First-principles data

Crystal & Symmetry & Case & Method & Remark & Computed direct gap E$_{g}$,dir [eV] & experiment \\
\hline
(010)-oriented SnSi$_{3}$ surface & Imm2 & 6.6 Å thick hydrogen-passivated film & r2SCAN & - & 0.898 & - \\
(010)-oriented Ga$_{5}$P$_{2}$Sb$_{3}$ surface & Imm2 & d$_{slab}$ = 10.3 Å & HSEsol & - & 1.140 & GaP0.40Sb0.60 (alloy, zinc blende, F-43m): band gap = 1.04 eV (film, 300 K, spectroscopic ellipsometry) \\
(010)-oriented MgLu$_{2}$TiO$_{6}$ surface & P2$_{1}$/c & d$_{slab}$ = 11.1 Å & HSE03 & - & 4.611 & - \\
beta-TaNO & P21/c & (100) surface, 14.7 Å film & HSEsol & - & 2.661 & bulk TaNO (P21/c): smallest direct gap = 2.67 eV (powder, optical) \\
(100)-oriented PbCd$_{4}$Te$_{5}$ surface & Imm2 & d$_{slab}$ = 9.2 Å & HSE06 & - & 1.943 & - \\
(100)-oriented Mg$_{2}$CdZn$_{2}$Se$_{5}$ surface & Imm2 & d$_{slab}$ = 8.2 Å & N12 & - & 2.152 & - \\
Bi$_{3}$SbGa$_{2}$Te$_{9}$ & Cm & - & HSE06 & - & 0.830 & - \\
ZrPtSe4 & C2/m & sheet, 2 layers & r2SCAN+rVV10+SOC & - & 0.731 & - \\
(010)-oriented Al$_{5}$P$_{2}$As$_{2}$Sb surface & Cm & d$_{slab}$ = 4.0 Å & HSE12s & - & 2.713 & - \\
HfZr$_{2}$Se$_{2}$Te$_{4}$ & Cm & 2D sheet, 1L & r2SCAN+D3(BJ) & doubtful: the gap is so narrow that the bands may be crossed or inverted & 0.217 & - \\
W$_{2}$SeTe$_{3}$ & Cm & 2D sheet, 1L & HSEsol & - & 1.584 & - \\
W$_{2}$S$_{3}$Se & Cm & 2D sheet, 2-layer-thick film & HSE06@PBE & - & 1.836 & - \\